Simulation summary

Calculations on MnFePtNi [Pmmm, #47] with DFT (PBEsol) (remark: not the ground state) yield a net spin moment of 1.37 μB per atom.
With PW91, we obtain for WGe₂ (tungsten digermanide) [I4/mmm, #139] a density of states N(E) averaged over approximately EF ± 0.2 eV of 0.279 states/eV per atom and a mean magnitude of the group velocity on the Fermi surface of 4.612 10⁵ m/s.
With rSCAN, we obtain for LiPdAl₂ [Fm-3m, #225] a theoretical band-gap energy of 0.00 eV.
Calculations on α-Ti₃C₂Si (under uniaxial strain of +0.5% in the [1-100] direction) with r2SCAN meta-GGA yield an average volume per atom of 12.1 Å³ per atom. Experiment gives unstrained Ti3C2Si (P63/mmc) a volume of 11.89 Å³/atom (diffraction).
With DFT (PBEsol), we obtain for ScInGa2O6 [R3] (+1.6% biaxial strain in the (0001) plane) (remark: doubtful) a harmonic mean of the directional hole effective masses of 2.281 m_0.
Calculations on Nb₂Se₃Te [P-3m1, #164] (P-3m1 ordering, 20% unlike pairs) with SevenNet-0 (machine-learned potential) (remark: doubtful: it includes the strain energy of another functional's geometry) yield an energy relative to the P3m1 ordering with 20% unlike pairs of 0.471 meV per atom.
With PBE+U, we obtain for Cs4Fe3NiF12 [Im-3m] an average volume per atom of 16.0 Å³ per atom.
With rSCAN, we obtain for InGa₃O₆ [R-3, #148] (R-3 ordering, 50% unlike pairs) (remark: doubtful: it includes the strain energy of another functional's geometry) a total-energy difference E − E(ordered R3) of 10.11 meV per atom.
With DFT (PBE), we obtain for Mn₂AuGa [P4/mmm, #123] a formation energy of -0.05 eV atom⁻¹.
With vdW-DF-cx, we obtain for Mg₅Zn₂S₇ [Immm, #71] (remark: doubtful) a harmonic mean of the directional hole effective masses of 0.643 m_0.
With DFT (PBE), we obtain for TiNbO₄ [I-4m2, #119] a net spin moment of 0.11 μB per atom.
With PET-OMAD-S (machine-learned potential), we obtain for Pd₂InAs [Pmn2₁, #31] an isotropic shear modulus μ (Hill approximation) of 35.79 GPa, a VRH Young's modulus of 97.84 GPa, a Poisson's ratio (Hill) of 0.367, a polycrystalline P-wave velocity of 4.211 km/s, a polycrystalline shear wave velocity of 1.931 km/s and an elastic Debye temperature θD of 249.9 K.
Calculations on C49 zirconium disilicide (-0.5% biaxial strain parallel to (001)) with DFT-LDA yield a density of states N(E) averaged over approximately EF ± 0.2 eV of 0.217 states/eV per atom.
Calculations on Ba₂CdSnH₈ [P4mm, #99] (-2% biaxial strain parallel to (001)) with PBE+D3(BJ) yield an a-axis lattice constant of 4.060 Å, a length of lattice vector c of 10.38 Å, a ρ of 4.990 g/cm^3, an average nearest-neighbor distance of 2.190 Å, a d_min(Ba–first shell) of 2.544 Å and a distance from barium to the furthest atom in its first coordination sphere of 2.997 Å.
Calculations on W6C5 [C2/m] (+1.5% uniaxial strain along [100]) with DFT-LDA yield an a-axis lattice constant of 5.326 Å, a lattice parameter b of 9.054 Å, a length of lattice vector c of 5.209 Å, a ρ of 16.32 g/cm^3, an average nearest-neighbor distance of 2.136 Å and a d_min(W–first shell) of 2.113 Å.
Calculations on InPS₄ [I-4, #82] (at a pressure of 2 GPa) with DFT (PBE) yield a volume change of -8.939 %.
With DFT (PBEsol), we obtain for MgCdSe₂ [R3m, #160] an average volume per atom of 27.2 Å³ per atom.
With PET-OMat-S (machine-learned potential), we obtain for LaYO₃ (lanthanum yttrium oxide) [P3m1, #156] (at a pressure of 5 GPa) an average volume per atom of 14.6 Å³ per atom.
With DFT-LDA, we obtain for SnZn3O4 [C2/m] a CBM effective mass of 0.50 m_0.
With vdW-DF-cx, we obtain for 4H-zinc(II) sulfide (remark: doubtful: it includes the strain energy of another functional's geometry) a total energy with respect to the P3m1 structure of 0.96 meV per atom.
Calculations on Hf₃TiC₄ [Pmmm, #47] with DFT (PBEsol) yield a density of states N(E) averaged over approximately EF ± 0.2 eV of 0.145 states/eV per atom.
Calculations on SiO₂ (silicon dioxide) [Fd-3m, #227] (+3.6% strain along [001], no Poisson relaxation) with DFT (PBE) yield an E_strain of 11.57 meV per atom and a stress along the uniaxial loading direction (positive for tension) of 5.922 GPa.
With DFT-LDA, we obtain for a two-dimensional structure of Nb₄Te₃SSe₄ (uniaxial strain of +3.2% parallel to the shortest primitive vector) an E_strain of 6.862 meV per atom and a σ2D (uniaxial, tensile positive) of 2.172 N/m.
Calculations on PdRh₂O₄ [Fd-3m, #227] with DFT-LDA yield an average volume per atom of 11.3 Å³ per atom.
With DFT (PBE), we obtain for rhombohedral lanthanum gallate [R-3c, #167] (under uniaxial strain of -0.75% in the [0001] direction) an a-axis lattice constant of 5.605 Å, a length of lattice vector c of 13.36 Å, a ρ of 7.035 g/cm^3, an average nearest-neighbor distance of 2.084 Å, a d_min(La–first shell) of 2.414 Å and a distance from lanthanum to the furthest atom in its first coordination sphere of 2.414 Å. When unstrained LaGaO3 (R-3c) is measured, a = 5.543, c = 13.433 Å (diffraction). When unstrained LaGaO3 (perovskite, Pnma) is measured, the density is 7.208 g/cm³ (from unit-cell volume).
Calculations on Ca₂NH (calcium nitride hydride) [P-3m1, #164] with LAK yield an average volume per atom of 16.5 Å³ per atom. Measurements on Ca2NH (Fd-3m) find a volume of 16.28 Å³/atom (293 K, diffraction).
With r2SCAN meta-GGA, we obtain for a sheet of GaTe (+2% biaxial strain in its plane) an average nearest-neighbor distance of 2.568 Å, a thickness excluding van der Waals radii of 4.880 Å, a d_min(Ga–first shell) of 2.438 Å and a distance from gallium to the furthest atom in its first coordination sphere of 2.699 Å.
With DFT-LDA, we obtain for TlSe-type thallium indium ditelluride [I4/mcm, #140] (+2% biaxial strain parallel to (110)) an E_strain of 4.465 meV per atom and a half-trace of the in-plane stress tensor (compression negative) of 1.178 GPa.
With PET-MAD-S 1.6 (machine-learned potential), we obtain for δ1-molybdenum mononitride (+0.8% biaxial strain parallel to (0001)) (remark: without LO-TO splitting) a maximum zone-center phonon frequency (no LO-TO splitting) of 393 cm-1.
With DFT (PBEsol), we obtain for Ag4PbP10 [R3m] (on the lattice of Cu4PbP10) a density of states N(E) averaged over approximately EF ± 0.4 eV of 0.061 states/eV per atom.
Calculations on Hf2TiO6 [Immm] with DFT (PBE) yield an average volume per atom of 10.4 Å³ per atom.
With DFT (PBEsol), we obtain for GeSi₃C₄ [P3m1, #156] a CBM effective mass of 0.35 m_0.